Simulation summary

When diamond (carbon) ([111] axis strained uniaxially by +1.2%) is calculated with MS0, the volume is 5.7 Å3/atom. In the lab, unstrained C (Fd-3m) shows a volume of 5.67 Å³/atom (293 K, diffraction).
When Ta4GaC2As [No. 187] is calculated with DFT-PBEsol, the volume is 14.0 Å3/atom.
We ran DFT-HSE06 on the Ta-Cu compound Ta2Cu [No. 11] and found that its volume is 16.1 Å3/atom.
When CaZn2Ge2 (calcium zinc germanide) [No. 69] is calculated with PET-MAD-S 1.6 (machine-learned potential), the volume is 19.3 Å3/atom. In experiments on CaZn2Ge2 (I4/mmm), the volume is 19.23 Å³/atom (diffraction).
When Nowotny–Juza lithium zinc phosphide (under 6 GPa pressure) is calculated with DFT-r2SCAN, the volume is 14.3 Å3/atom. In the lab, LiZnP (F-43m) at ambient pressure shows a volume of 16.08 Å³/atom (diffraction).
We ran DFT-PBEsol on the Ta-Pd-Rh-Al compound Ta2Pd3RhAl2 [No. 107] and found that its volume is 14.7 Å3/atom.
When the Mg-Cd-In-Bi compound MgCdInBi [No. 47] is calculated with r2SCAN+SOC, the volume is 25.7 Å3/atom.
When SrMoSe4 (strontium molybdenum selenide) [No. 88] is calculated with DFT-PBEsol, the volume is 28.6 Å3/atom.